{"compound": "ZnP4", "space_group": "P21/c", "system": "on the lattice of CdP4", "method": "HSE06", "theoretical minimum vertical band gap [eV]": 1.502}
{"compound": "BaSrTiSnO6", "space_group": "I-4", "method": "GGA-PBEsol", "theoretical minimum vertical band gap [eV]": 3.089}
{"compound": "ZrTiS3Se", "space_group": "P3m1", "system": "+1.8% shear strain between [1-100] and [0001]", "method": "HSE06", "theoretical minimum vertical band gap [eV]": 0.947}
{"compound": "InScSi2O7", "space_group": "C2", "method": "HSE06", "theoretical minimum vertical band gap [eV]": 5.243}
{"compound": "BaLaInO4", "space_group": "I4mm", "method": "PBE0@PBE", "theoretical minimum vertical band gap [eV]": 5.772}
{"compound": "Mg2Hg3Te5 (magnesium mercury telluride)", "space_group": "Imm2", "system": "+1.5% shear strain between [100] and [010]", "method": "LDA", "theoretical minimum vertical band gap [eV]": 0.304}
{"compound": "HfZrO3Te", "system": "freestanding sheet, +1% uniaxial strain along a shortest lattice vector", "method": "GGA-PBE", "theoretical minimum vertical band gap [eV]": 1.193}
{"compound": "GeSi4", "space_group": "R-3m", "method": "PBE0", "theoretical minimum vertical band gap [eV]": 2.543}
{"compound": "TiGeO4", "space_group": "Cmmm", "method": "r²SCAN", "theoretical minimum vertical band gap [eV]": 1.632}
{"compound": "AlGa3P4 (aluminum gallium phosphide)", "space_group": "P-43m", "system": "+2.4% biaxial strain in the (001) plane", "method": "GW (G0W0@PBEsol)", "theoretical minimum vertical band gap [eV]": 1.763}
{"compound": "CsMgBiH6 (cesium magnesium bismuth hydride)", "space_group": "P3m1", "method": "r2SCAN+D3(BJ)", "theoretical minimum vertical band gap [eV]": 3.413}
{"compound": "GaAl3O6 (gallium aluminum oxide)", "space_group": "R3", "system": "+0.75% biaxial strain in the (0001) plane", "method": "HSE06@PBE", "theoretical minimum vertical band gap [eV]": 6.876, "measured": "GaAl3O6 (alloy, R-3c): band gap = 7.88 eV (film, XPS energy-loss onset)"}